Calculated properties

Q: What does r²SCAN give for orthorhombic YSi (Cmcm) (with the lattice vectors of LuSi)?
A: The minimum optical phonon frequency ω_min at the Γ point (imaginary modes negative) is 171.2 cm-1.

Task: estimate the GGA-PBEsol result for monoclinic Cu₂Sn₂AsBiSb₂ (C2).
Answer: DOS near EF (about ±0.2 eV) 0.123 states/eV per atom, Hill shear modulus 16.89 GPa, aggregate Young's modulus Y (VRH) 44.98 GPa, ν_VRH 0.331, longitudinal sound speed in the polycrystalline material 3.145 km/s and isotropic aggregate VS 1.579 km/s

Q: What does r²SCAN give for orthorhombic CdMg₂O₃ (Immm)?
A: The ΔEf is -2.36 eV atom⁻¹.

Task: estimate the TASK result for NaCl-type CdSe (under biaxial strain of +2.4% in the (110) plane).
Answer: calculated electronic band gap 0.39 eV
In the lab, unstrained CdSe (phase not stated) shows a band gap of 1.67 eV (300 K, direct; zincblende and wurtzite not distinguished).

Task: estimate the r²SCAN result for trigonal PbBe₃S₃Se (P3m1).
Answer: reciprocal of the direction-averaged inverse hole effective mass 0.539 m0

Task: estimate the HISS+SOC result for cubic CuNiTe (F-43m) (-3% (001) biaxial strain, out-of-plane dimension fixed).
Answer: minimum optical phonon frequency ω_min at the Γ point (imaginary modes negative) 137.1 cm-1

Task: estimate the r²SCAN result for tetragonal MoW₄Nb₃ (P4/mmm).
Answer: basal-plane ρe-ph at room temperature 4.215 micro-ohm cm, phonon resistivity ρph parallel to c at room temperature 5.532 micro-ohm cm, electron-phonon coupling parameter 0.227 and conduction-electron mean free path at room temperature 19.62 nm

Task: estimate the HSE06 result for hexagonal BP (P6₃/mmc).
Answer: calculated electronic band gap 1.19 eV
When BP (phase not stated) is measured, the band gap is 2.1 eV (approximate value).

Q: What does GGA-PBEsol give for Heusler NbRu2Ga (Fm-3m)?
A: The mass density is 10.54 g/cm^3, the mean nearest-neighbour distance is 2.653 angstrom, the lattice parameter a is 6.127 angstrom and the mean distance between the gallium site and the 8 closest atoms is 2.653 angstrom.

Task: estimate the GGA-PBEsol result for tetragonal Zn₂CuTa (P4/mmm).
Answer: C13 129.6 GPa, C33 180.9 GPa, C44 115.2 GPa, Drude ħω_p (rms average over x, y and z) 6.113 eV, intraband plasma energy for polarisation parallel to the basal plane 6.695 eV and c-axis Drude plasma frequency 4.738 eV

Q: What does LDA (VWN) give for tetragonal InAgI₄ (I-4) (external pressure of 3 GPa)?
A: The calculated Eg^dir is 1.483 eV.

Q: What does GGA-PBEsol give for Cd2Zn2SSe3 (Amm2)?
A: The isotropic aggregate VS is 2.004 km/s and the elastic-constant Debye temperature TD is 231.5 K.

Task: estimate the PET-OMAD-S (machine-learned potential) result for SrHfO3 (R-3) (-1% biaxial strain in the (0001) plane).
Answer: volume per atom 14.3 A^3/atom

Q: What does WC give for rhombohedral ZnSiAs₂ (R3m) (external pressure of 6 GPa)?
A: The calculated electronic band gap is 0.00 eV.
In experiments on ZnSiAs2 (I-42d) at ambient pressure, the band gap is 1.7 eV.

Q: What does HSE12 give for cubic Mn₇Co (Fm-3m) (with the lattice vectors of CoNi₇)?
A: The total magnetic moment per atom is 3.51 Bohr magnetons per atom.

Q: What does optB88-vdW give for D019 WCo3 (P63/mmc) (+3% biaxial strain in the (10-10) plane)?
A: The DOS near EF (about ±0.2 eV) is 0.837 states/eV per atom, the spin polarisation of the electronic states near the Fermi level is -6.18 % and the maximum spin magnetic moment on a single atom is 0.415 Bohr magnetons.

Q: What does HSE06 give for BaPtSi3 (I4mm)?
A: The calculated electronic band gap is 0.00 eV.
As measured, it has a band gap of 0 eV (BaNiSn3 type, a metal, no gap).

Task: estimate the rVV10 result for trigonal Zr₃S₂Te₄ (P3m1).
Answer: DOS near EF (about ±0.2 eV) 0.255 states/eV per atom, Hill shear modulus 19.01 GPa, aggregate Young's modulus Y (VRH) 47.52 GPa, C11 84.06 GPa, C12 20.54 GPa and C13 13.33 GPa

Q: What does WC give for trigonal B₄N₂PAs (P3m1) (remark: doubtful: it includes the strain energy of another functional's geometry)?
A: The ΔEf is -0.15 eV atom⁻¹.

Q: What does HSE06 give for orthorhombic GaSc₂P (Cmcm)?
A: The minimum optical phonon frequency ω_min at the Γ point (imaginary modes negative) is 81.13 cm-1.

Q: What does GGA-PBEsol give for Na2AgSn (F-43m)?
A: The mass density is 5.212 g/cm^3, the mean nearest-neighbour distance is 3.044 angstrom, the lattice parameter a is 7.030 angstrom and the mean distance between the sodium site and the 8 closest atoms is 3.044 angstrom.

Q: What does HSE06 give for LaNiO3 (Imma) (+0.75% shear strain between [010] and [001])?
A: The calculated electronic band gap is 0.00 eV.
As measured, unstrained LaNiO3 (phase not stated) has a band gap of 0 eV (metallic, no gap).

Task: estimate the optB86b-vdW result for trigonal SnGeTe₃ (P-31m).
Answer: DOS near EF (about ±0.4 eV) 0.356 states/eV per atom

Q: What does LDA give for trigonal Ga₃In₃S₃Te₂Se (P31m) (remark: doubtful: the gap is so narrow that the bands may be inverted)?
A: The CBM effective mass is 0.32 m0.

Task: estimate the BEEF-vdW result for Hf2Ti3MoN6 (P-3m1).
Answer: ΔEf -1.37 eV atom⁻¹

Task: estimate the r²SCAN result for CaZn2As2 (P-3m1).
Answer: CBM effective mass 0.20 m0

Q: What does r2SCAN+rVV10 give for rhombohedral Hf₃S₂SeTe₃ (R3) (under biaxial strain of -2% in the (0001) plane)?
A: The DOS near EF (about ±0.2 eV) is 0.170 states/eV per atom.

Task: estimate the HSE12 result for tetragonal TaZrSi (I4/mmm).
Answer: DOS near EF (about ±0.2 eV) 0.297 states/eV per atom, Hill shear modulus 80.38 GPa, aggregate Young's modulus Y (VRH) 208.6 GPa, C11 225.7 GPa, C12 189.3 GPa and C13 91.55 GPa

Task: estimate the ωB97X result for Al2BP3 (Imm2).
Answer: calculated electronic band gap 6.26 eV

Q: What does LDA give for orthorhombic Co₃FeCa₂Si₄ (C222)?
A: The ΔEf is -0.60 eV atom⁻¹.

Task: estimate the HSE06 result for tetragonal InZn₃Ba (I4mm).
Answer: minimum optical phonon frequency ω_min at the Γ point (imaginary modes negative) 41.82 cm-1

Task: estimate the r2SCAN-L result for NaCl-type ScS (+2.4% axial strain in the [110] direction).
Answer: DOS near EF (about ±0.2 eV) 0.547 states/eV per atom, avg. Fermi velocity vF 6.908 10⁵ m/s, energy difference ΔE with respect to the unstrained lattice 3.726 meV atom⁻¹ and σ_uniaxial (tensile > 0) 2.803 GPa